DFT results

We ran M06-SX on C16H10HgN4O2 [P-1, #2] and found that its theoretical minimum vertical band gap is 3.081 eV.

When MoAs2 [C2/m, #12] is calculated with r²SCAN-L, the theoretical electronic band gap is 0.00 eV. As measured, it has a band gap of 0 eV (a metal, no gap).

When KNbO3 [P4mm] (+1.8% shear strain between [110] and [001]) is calculated with r²SCAN, the ΔE vs. the undeformed cell is -0.128 meV/atom and the shear stress σs is 1.258 GPa.

When CuCo [R-3m, #166] is calculated with r²SCAN, the mean density of states in a window of roughly ±0.2 eV centred on EF is 0.535 states/eV per atom, the average Fermi velocity is 5.261 10⁵ m/s, the spin polarization ratio near the Fermi energy is -49.94 % and the maximum local spin moment is 1.852 μ_B.

When Hg2PdZr [P4/mmm, #123] is calculated with MS-PBEl (remark: doubtful), the average Fermi velocity is 4.141 10⁵ m/s.

When InAl3N2P2 [Cmm2] is calculated with PET-OMAD-S (machine-learned potential), the enthalpy of formation is -0.56 eV/atom.

We ran PBEsol on CaF2 [Pnma] and found that its electron effective mass m* is 0.54 m_e.

We ran PBEsol on Cd2Sn3O8 [C2/m] and found that its arithmetic mean of the Voigt and Reuss shear moduli is 34.87 GPa, its Young's modulus (Voigt–Reuss–Hill average) is 94.66 GPa, its isotropic Poisson ratio (VRH) is 0.357, its longitudinal sound velocity vl (polycrystalline) is 4.875 km s⁻¹ and its vt (polycrystal) is 2.297 km s⁻¹.

We ran rev-vdW-DF2 on ZrIn2Br6 [P-31m, #162] (P = 3 GPa) and found that its mean atomic volume is 30.5 Å^3/atom.

When Pd6MnV [P4/mmm, #123] is calculated with PBEsol, the lowest zone-centre optic mode frequency (negative when imaginary) is 71.49 cm^-1.

When IrPd5Si3 [I-4m2] is calculated with PBEsol, the mean density of states in a window of roughly ±0.2 eV centred on EF is 0.321 states/eV per atom, the arithmetic mean of the Voigt and Reuss shear moduli is 62.74 GPa, the Young's modulus (Voigt–Reuss–Hill average) is 170.1 GPa, the C11 is 285.2 GPa, the C12 is 170.2 GPa and the C13 is 135.3 GPa.

We ran r²SCAN+D3(BJ)-ATM on SnCdCs2TeSe3 [P21, #4] (remark: doubtful: it includes the strain energy of another functional's geometry) and found that its enthalpy of formation is -0.96 eV/atom.

When In3KAs2Se2 [P-4m2, #115] is calculated with SG4, the theoretical electronic band gap is 0.32 eV.

We ran HSE06+D3(BJ) on C10Br22 [P-1, #2] and found that its mean density of states in a window of roughly ±0.4 eV centred on EF is 0.155 states/eV per atom.

We ran MACE-MPA-0 (machine-learned potential) on D022-GaMn3 [I4/mmm, #139] (remark: not the ground state; doubtful: it relaxed to a cell whose proportions differ from the given one's by over 8%) and found that its mean atomic volume is 12.6 Å^3/atom.

We ran N12 on Li2GaMnSe4 [P2/m] (spins alternating (100) planes) and found that its magnetic moment is 0.00 μB/atom.

When Ag3Pt4W [I4/mmm, #139] is calculated with r²SCAN+rVV10, the mean atomic volume is 15.8 Å^3/atom.

When Pd2HfCd [Fm-3m, #225] is calculated with BLYP, the mean atomic volume is 18.6 Å^3/atom.

When CsKPb2As2 [P3m1] is calculated with PBEsol, the Debye temperature (elastic) is 149.7 K.

When Al3In2N5 [Immm] is calculated with r²SCAN, the directional harmonic mean hole mass ⟨1/mh*⟩⁻¹ is 0.604 m_e.

When alpha-PbO2-type GeO2 (under biaxial strain of -1% in the (010) plane) is calculated with rigid-ion Morse (force field), the mean atomic volume is 9.2 Å^3/atom. As measured, unstrained GeO2 (P42/mnm) has a volume of 9.26 Å³/atom (diffraction).

When Cu2K4AsSb [Amm2, #38] (uniaxial strain ∥ [100]: -1%) is calculated with LDA, the directional harmonic mean hole mass ⟨1/mh*⟩⁻¹ is 1.376 m_e.

When bcc Ar [Im-3m, #229] is calculated with rVV10, the electron effective mass m* is 0.54 m_e. Experiment gives Ar (solid, Fm-3m) an electron mass of 0.5 m_e (from Wannier series of Xe impurity, impurity exciton spectra).

When CuZn3O [Pm-3m, #221] (constrained to the Ni3CuO lattice) is calculated with PBEsol+SOC, the mean density of states in a window of roughly ±0.2 eV centred on EF is 0.230 states/eV per atom.